Task: estimate the vdW-DF-cx result for InAl5N6 (space group Cm) (+2.4% biaxial strain in the (100) plane, other dimensions held) (remark: doubtful).
Answer: hole mass (harmonic mean over directions) 0.927 m_e

Task: estimate the r²SCAN+rVV10 result for NiAg3 (space group Pm-3m) (remark: doubtful).
Answer: density of states within about 0.2 eV of the Fermi level 0.559 states/eV per atom

Q: What does MS2 give for a 2D form of WReS4 (remark: doubtful: the cell may not be fully relaxed)?
A: The density of states within about 0.2 eV of the Fermi level is 0.562 states/eV per atom.

Q: What does MACE-MPA-0 (machine-learned potential) give for Hf3Cr2N5 (space group R-3m)?
A: The volume is 10.3 Å³ per atom.

When unstrained NaNiO2 (monoclinic Jahn-Teller distorted layered structure, C2/m) is measured, the ordered moment is 1 μB (powder, for Ni, neutron diffraction).
Q: What does DFT (r2SCAN) give for O'3-sodium nickel dioxide (space group C2/m) ((001)-plane biaxial strain: -1.2%)?
A: The largest spin moment on one atom is 0.838 μB, the energy relative to the unstrained cell is 2.988 meV/atom and the mean in-plane stress, positive in tension is -3.999 GPa.

Task: estimate the PET-OMAD-S (machine-learned potential) result for Sn4SiGe3 (space group Cm) (+3% biaxial strain in the (001) plane).
Answer: volume 29.0 Å³ per atom

In experiments on unstrained Ge (4-layer polytype, P63/mmc), the highest zone-centre phonon is 299 cm⁻¹ (powder, Raman).
Task: estimate the GFN1-xTB (tight binding) result for hexagonal-diamond germanium (space group P63/mmc) (+1% [11-20] uniaxial strain) (remark: without LO-TO splitting).
Answer: highest zone-center phonon 230 cm⁻¹

Q: What does SevenNet-l3i5 (machine-learned potential) give for MoRu3 (space group P63/mmc) (+3% biaxial strain in the (0001) plane)?
A: The volume is 14.8 Å³ per atom.

Task: estimate the vdW-DF result for HfTaC2 (space group P-4m2).
Answer: elastic Debye temperature 345.2 K

Q: What does DFT (LDA) give for GeSi11 (space group P-4m2) ((001)-plane biaxial strain: +1.2%) (remark: doubtful: the gap is so narrow that the bands may be inverted)?
A: The hole mass (harmonic mean over directions) is 0.212 m_e.

Task: estimate the DFT (LDA) result for GaBS2 (space group P-6m2).
Answer: lowest optical phonon at the zone centre (negative if imaginary) 30.12 cm⁻¹

Q: What does DFT-PBE give for ZnNiTi2O6 (space group R3)?
A: The volume is 10.4 Å³ per atom.

Task: estimate the MACE-MPA-0 (machine-learned potential) result for ordered Ge0.4Si0.6 (space group Cm) (under 2 GPa).
Answer: volume 21.0 Å³ per atom

Task: estimate the PW91 result for CsW2O6 (space group Fd-3m).
Answer: density of states within about 0.4 eV of the Fermi level 0.503 states/eV per atom

Task: estimate the DFT (r2SCAN) result for PbSn (space group R-3m) (remark: without LO-TO splitting).
Answer: highest zone-center phonon 72 cm⁻¹

Task: estimate the MACE-MPA-0 (machine-learned potential) result for SnZnSSe (space group R3m) (remark: doubtful: it relaxed to a cell whose proportions differ from the given one's by over 8%).
Answer: shear modulus (Hill average) 5.92 GPa, Young's modulus (Hill average) 16.01 GPa, elastic constant C11 71.33 GPa, elastic constant C12 34.80 GPa, elastic constant C13 4.53 GPa and elastic constant C33 9.59 GPa

Task: estimate the DFT (r2SCAN) result for MnP-type iridium monosilicide (space group Pnma) (remark: without LO-TO splitting).
Answer: highest zone-center phonon 434 cm⁻¹

Q: What does MS2 give for ordered Si0.5Ge0.5 (space group Pmma)?
A: The formation energy is 0.03 eV per atom.

Task: estimate the DFT-PBE result for HfSiO4 (space group F-43m) (+2% biaxial strain in the (111) plane, other dimensions held).
Answer: electron effective mass 0.65 electron masses

Task: estimate the MACE-MPA-0 (machine-learned potential) result for PtCu5 (space group C2/m) (remark: without LO-TO splitting).
Answer: highest zone-center phonon 227 cm⁻¹

Q: What does DFT-PBE give for ordered Sn0.5Si0.5Pb2 (space group P3m1) (under 1.5 GPa)?
A: The volume is 36.6 Å³ per atom.

In the lab, unstrained AlN (hexagonal, P63mc) shows a static permittivity of 8.9 (at 1 MHz).
Q: What does r²SCAN+D3(BJ)-ATM give for aluminium nitride ([0001], [1-100] shear strain component = +2.4%)?
A: The static dielectric constant is 8.1.

Task: estimate the DFT (r2SCAN) result for 4H-ZnS (space group P63mc) (+1.5% biaxial strain in the (0001) plane).
Answer: strain normal to the (0001) plane -0.825 %

Task: estimate the MACE-MPA-0 (machine-learned potential) result for Nb3VC2 (space group P3m1).
Answer: formation energy -0.50 eV per atom